First-principles data

| compound | symmetry | method | result | measured |
|---|---|---|---|---|
| ScMgAu2 | Fm-3m | r²SCAN | elastic stiffness C11 138 GPa; elastic stiffness C12 90.5 GPa; elastic stiffness C44 53.0 GPa | - |
| Hf2PS2 | R-3m, no. 166 | r2SCAN+rVV10 | elastic stiffness C11 178 GPa; elastic stiffness C12 41.8 GPa; elastic stiffness C13 16.4 GPa; elastic stiffness C33 56.4 GPa; elastic stiffness C44 15.1 GPa; elastic stiffness C14 -5.7 GPa | - |
| C13H13OP | Pc, no. 7 | r2SCAN+rVV10 | elastic stiffness C46 0.4 GPa | - |
| Pd4ZnAl3 | R-3m, no. 166 | r²SCAN | elastic stiffness C11 264 GPa; elastic stiffness C12 130 GPa; elastic stiffness C13 109 GPa; elastic stiffness C33 283 GPa; elastic stiffness C44 44.7 GPa; elastic stiffness C14 -30.1 GPa | - |
| NiFeGaO4 | P4_122, no. 91 | r2SCAN+U | elastic stiffness C11 327 GPa; elastic stiffness C12 127 GPa; elastic stiffness C13 161 GPa; elastic stiffness C33 294 GPa; elastic stiffness C44 101 GPa; elastic stiffness C66 66.7 GPa | - |
| SrCu9Ge4 | I4/mcm, no. 140 | r²SCAN | elastic stiffness C11 191 GPa; elastic stiffness C12 102 GPa; elastic stiffness C13 67.1 GPa; elastic stiffness C33 216 GPa; elastic stiffness C44 57.7 GPa; elastic stiffness C66 65.8 GPa | - |
| Y2Ni3Ga | P6_3/mmc, no. 194 | r²SCAN | elastic stiffness C11 208 GPa; elastic stiffness C12 57.1 GPa; elastic stiffness C13 77.0 GPa; elastic stiffness C33 207 GPa; elastic stiffness C44 38.7 GPa | - |
| Hf2ON2 | P1, no. 1 | r²SCAN | elastic stiffness C45 7.6 GPa; elastic stiffness C46 0.1 GPa; elastic stiffness C56 0.1 GPa | - |
| Zr3Co | Cmcm, no. 63 | r²SCAN | elastic stiffness C11 176 GPa; elastic stiffness C12 68.3 GPa; elastic stiffness C13 79.0 GPa; elastic stiffness C22 144 GPa; elastic stiffness C23 77.5 GPa; elastic stiffness C33 135 GPa | - |
| Ca2MoO5 | C2, no. 5 | r²SCAN | elastic stiffness C11 125 GPa; elastic stiffness C12 53.1 GPa; elastic stiffness C13 55.8 GPa; elastic stiffness C22 97.6 GPa; elastic stiffness C23 65.2 GPa; elastic stiffness C33 170 GPa | - |
| K2NiZr2F12·6H2O | P2_1/c, no. 14 | r2SCAN+U | elastic stiffness C46 -2.2 GPa | - |
| Rb2Pt(H2O2)(CN)4 | C2/c, no. 15 | r²SCAN | elastic stiffness C46 0.3 GPa | - |
| Ni4CuSn | C2/m, no. 12 | r²SCAN | elastic stiffness C11 275 GPa; elastic stiffness C12 168 GPa; elastic stiffness C13 134 GPa; elastic stiffness C22 236 GPa; elastic stiffness C23 157 GPa; elastic stiffness C33 253 GPa | - |
| MgIr2B2 | Fddd, no. 70 | r²SCAN | elastic stiffness C11 173 GPa; elastic stiffness C12 164 GPa; elastic stiffness C13 187 GPa; elastic stiffness C22 329 GPa; elastic stiffness C23 129 GPa; elastic stiffness C33 358 GPa | - |
| W2O2(PO4)(P2O7) | P-1, no. 2 | r2SCAN+U | elastic stiffness C45 -0.1 GPa; elastic stiffness C46 2.1 GPa; elastic stiffness C56 0.1 GPa | - |
| Mn3Al | Pmmm, no. 47 | r²SCAN | elastic stiffness C11 127 GPa; elastic stiffness C12 81.2 GPa; elastic stiffness C13 44.7 GPa; elastic stiffness C22 110 GPa; elastic stiffness C23 62.4 GPa; elastic stiffness C33 147 GPa | - |
| C2H7ClN4O4S | P-1, no. 2 | r2SCAN+rVV10 | elastic stiffness C45 0.4 GPa; elastic stiffness C46 -3.3 GPa; elastic stiffness C56 0.1 GPa | - |
| cubic Y2O3 | Ia-3, no. 206 | r²SCAN | elastic stiffness C11 223 GPa; elastic stiffness C12 112 GPa; elastic stiffness C44 74.6 GPa | C11 223.6 GPa (single crystal, 295 K, Brillouin spectroscopy), C12 101 GPa (cubic, single crystal, 298 K), C44 67 GPa (cubic, single crystal, 298 K) |
| Sc4AgAl3 | Pmmm, no. 47 | r²SCAN | elastic stiffness C44 12.7 GPa; elastic stiffness C55 78.1 GPa; elastic stiffness C66 82.5 GPa | - |
| MnCrF4 | P2_1/c, no. 14 | r2SCAN+U | elastic stiffness C11 130 GPa; elastic stiffness C12 76.7 GPa; elastic stiffness C13 67.7 GPa; elastic stiffness C22 92.9 GPa; elastic stiffness C23 67.5 GPa; elastic stiffness C33 119 GPa | - |
| BaGeO3 | P2_12_12_1, no. 19 | r²SCAN | elastic stiffness C11 97.3 GPa; elastic stiffness C12 48.3 GPa; elastic stiffness C13 33.0 GPa; elastic stiffness C22 96.9 GPa; elastic stiffness C23 35.3 GPa; elastic stiffness C33 80.0 GPa | - |
| BaTaNbS6 | P3, no. 143 | r2SCAN+rVV10 | elastic stiffness C11 84.9 GPa; elastic stiffness C12 37.4 GPa; elastic stiffness C13 12.6 GPa; elastic stiffness C33 36.8 GPa; elastic stiffness C44 6.9 GPa; elastic stiffness C14 0.4 GPa | - |
| CaLaMnSnO6 | P1, no. 1 | r2SCAN+U | elastic stiffness C24 0.4 GPa; elastic stiffness C25 -3.9 GPa; elastic stiffness C26 -20.9 GPa; elastic stiffness C34 -8.6 GPa; elastic stiffness C35 0.2 GPa; elastic stiffness C36 1.5 GPa | - |
| Ti4Fe5Al | P4/mmm | r²SCAN | elastic stiffness C11 412 GPa; elastic stiffness C12 102 GPa; elastic stiffness C13 101 GPa; elastic stiffness C33 409 GPa; elastic stiffness C44 93.1 GPa; elastic stiffness C66 104 GPa | - |
| Ag3Zn3Al2 | C2/m, no. 12 | r²SCAN | elastic stiffness C44 20.6 GPa; elastic stiffness C55 28.6 GPa; elastic stiffness C66 46.3 GPa; elastic stiffness C15 6.1 GPa; elastic stiffness C25 6.1 GPa; elastic stiffness C35 22.7 GPa | - |
| KMnO4 | Pnma, no. 62 | r²SCAN | elastic stiffness C44 1.7 GPa; elastic stiffness C55 13.4 GPa; elastic stiffness C66 7.9 GPa | - |
| InTi3S6 | R-3 | r²SCAN | elastic stiffness C11 115 GPa; elastic stiffness C12 23.8 GPa; elastic stiffness C13 7.6 GPa; elastic stiffness C33 29.5 GPa; elastic stiffness C44 7.3 GPa; elastic stiffness C14 -0.1 GPa | - |
| Sr3AlO | Pm-3m, no. 221 | r2SCAN+rVV10 | elastic stiffness C11 75.9 GPa; elastic stiffness C12 28.9 GPa; elastic stiffness C44 36.4 GPa | - |
| C13H11Cl2NO2S | P-1 | r2SCAN+rVV10 | elastic stiffness C24 1.3 GPa; elastic stiffness C25 -0.5 GPa; elastic stiffness C26 -0.5 GPa; elastic stiffness C34 2.3 GPa; elastic stiffness C35 -3.1 GPa; elastic stiffness C36 -0.3 GPa | - |
| BaYCuTe2S | Cmcm, no. 63 | r2SCAN+rVV10 | elastic stiffness C44 33.9 GPa; elastic stiffness C55 27.9 GPa; elastic stiffness C66 38.6 GPa | - |
| CaMg14CrO16 | Pmmm | r2SCAN+U | elastic stiffness C11 282 GPa; elastic stiffness C12 93.3 GPa; elastic stiffness C13 108 GPa; elastic stiffness C22 321 GPa; elastic stiffness C23 88.0 GPa; elastic stiffness C33 268 GPa | - |
| Pt2Ag5 | C2/m, no. 12 | r²SCAN | elastic stiffness C44 62.9 GPa; elastic stiffness C55 36.7 GPa; elastic stiffness C66 50.9 GPa; elastic stiffness C15 -17.6 GPa; elastic stiffness C25 -6.3 GPa; elastic stiffness C35 19.8 GPa | - |